wurtzite GaAs (P6_3mc, No. 186), biaxial ε∥ = -3%, (11-20) plane by HSE06 hybrid DFT → calculated minimum direct band gap 1.081 eV, E_strain 21.20 meV per atom, mean in-plane normal stress in the tension-positive convention -5.025 GPa; vs expt.: unstrained GaAs (F-43m): band gap 1.42 eV (300 K, bulk)
orthorhombic Na2RbH3 (Immm, No. 71), uniaxial [001] strain of +1.5%, laterally clamped by DFT-LDA (remark: without LO-TO splitting) → highest phonon wavenumber at q = 0 (without LO–TO splitting) 905 cm-1
monoclinic Zn3MgSe2Te2 (Pm, No. 6) by DFT (PBEsol) (remark: without LO-TO splitting) → highest phonon wavenumber at q = 0 (without LO–TO splitting) 281 cm-1
Sc2ZrCu3 (P4/mmm) by DFT (PBEsol) → bulk resistivity × MFP, basal plane 9.239 10⁻¹⁶ Ω m², bulk resistivity × MFP, c direction 11.12 10⁻¹⁶ Ω m², Poisson's ratio νH in the Hill approximation 0.351, longitudinal sound velocity vl (polycrystalline) 4.976 km s⁻¹, polycrystalline shear wave velocity 2.386 km s⁻¹, Debye temperature ΘD from the average sound velocity 313.1 K
tetragonal Ag2BaGe2 (I4/mmm, No. 139) by rev-vdW-DF2 → calculated bandgap 0.00 eV
fluorite-type MgF2 (Fm-3m) by MN15-L → calculated bandgap 7.00 eV; vs expt.: MgF2 (P42/mnm): band gap 12.4 eV (reflectance)
monoclinic MnPtSe4 (P2/m, No. 10) by DFT-LDA (remark: not the ground state; doubtful: it relaxed to a cell whose proportions differ from the given one's by over 8%) → ΔHf -0.36 eV atom⁻¹
tetragonal Cs2GeCl5Br (I4mm, No. 107), -0.8% uniaxial deformation along [110] by HSE06 hybrid DFT → lattice constant a 7.520 Å, lattice constant c 10.51 Å, crystallographic density Dx 3.329 g/cm3, mean NN distance 2.644 Å, distance from bromine to the closest atom in its first coordination shell 2.487 Å, largest Br–ligand distance in the first coordination shell 2.487 Å
trigonal Al5GaPAs5 (P3m1, No. 156) by optB86b-vdW (remark: doubtful: it includes the strain energy of another functional's geometry) → ΔHf -0.47 eV atom⁻¹
orthorhombic Si3C (Imm2, No. 44), biaxial ε∥ = -4.5%, (001) plane by Tersoff (force field) → V/N 13.6 Å³ per atom
cubic RhNaCs2F6 (Fm-3m, No. 225), biaxial ε∥ = +1.5%, (001) plane by r²SCAN50 → calculated bandgap 8.85 eV
triclinic AuSeCl (P-1, No. 2) by HSE06+D3(BJ) → calculated bandgap 1.17 eV
trigonal CaSrNI (P-3m1, No. 164), biaxial ε∥ = -1%, (0001) plane by r2SCAN meta-GGA → static dielectric constant ε0 13.7
hexagonal Ti4GeC2P (P-6m2, No. 187), lattice fixed to that of Hf4GeC2P by r2SCAN meta-GGA (remark: doubtful: the average over energy may be far from the value at the Fermi level itself, and can even change the other way) → mean density of states in a window of roughly ±0.2 eV centred on EF 0.417 states/eV per atom
orthorhombic AlTiCo10 (Imm2, No. 44) by BLYP (remark: doubtful) → magnetic moment 0.98 μB per atom
tetragonal RhPdSrGe2 (I-4m2, No. 119), lattice fixed to that of CaPdRhGe2 by DFT-LDA → mean density of states in a window of roughly ±0.2 eV centred on EF 0.609 states/eV per atom